Crystal  Symmetry  System  Method  Volume [Å³ per atom]  expt.
TiSi2-type TiGe₂  -  -  r2SCAN+rVV10  15.7  volume 15.97 Å³/atom (diffraction)
MgPd₂Ag  Fm3̄m  -  PBEsol  15.5  -
Ca₃Mg₂Li₂P₄  P3̄m1  -  MACE-MPA-0+D3(BJ) (machine-learned potential)  19.3  -
Sr₄GeSeCl₂  P2/m  -  PBEsol  30.3  -
antiperovskite Ca3SnO  Pm-3m  +1.5% biaxial strain in the (110) plane  PBE0  23.1  unstrained Ca3SnO (Pm-3m): volume 22.59 Å³/atom (diffraction)
Ir₇Sn  Fm3̄m  -  PET-OMat-S (machine-learned potential)  15.1  -
C₁₄H₉I  Pnma  -  PET-OMAD-S+D3(BJ) (machine-learned potential)  10.4  volume 11.48 Å³/atom (293 K, diffraction)
TiCd3  Pmmn  -  PBEsol  19.3  -